Calculated properties

tetragonal BaSr2Mg (P4/mmm, #123) was studied in GGA-PBEsol, where its electrical resistivity at 300 K equals 59.1 micro-ohm cm.
tetragonal RuPt2CuAl2 (P-4m2, #115) was studied in GGA-PBEsol, where its electrical resistivity at 300 K equals 44.5 micro-ohm cm.
orthorhombic Ta3W4Ru (Pmm2, #25) was studied in GGA-PBEsol, where its electrical resistivity at 300 K equals 50.1 micro-ohm cm.
Within GGA-PBEsol, hexagonal BaPt5 (P6/mmm, #191) is found to have an electrical resistivity at 300 K of 17.8 micro-ohm cm.
Measurements on Sc3AlN (Pm-3m) find a resistivity of 41.2 μΩ cm (single crystal, film, 295 K). orthorhombic Sc3AlN (Cmmm, #65) was studied in r²SCAN, where its electrical resistivity at 300 K equals 59.6 micro-ohm cm.
ZrMo4VN6 (R3) (on the lattice of ZrNb4VN6) was studied in GGA-PBEsol, where its electrical resistivity at 300 K equals 49.6 micro-ohm cm.
Within r²SCAN, trigonal Zr2TaVN4 (P3m1, #156) is found to have an electrical resistivity at 300 K of 97.9 micro-ohm cm.
Within GGA-PBEsol, Hf4In2CO (P-3m1) (on the lattice of Ti4In2CO) is found to have an electrical resistivity at 300 K of 47.9 micro-ohm cm.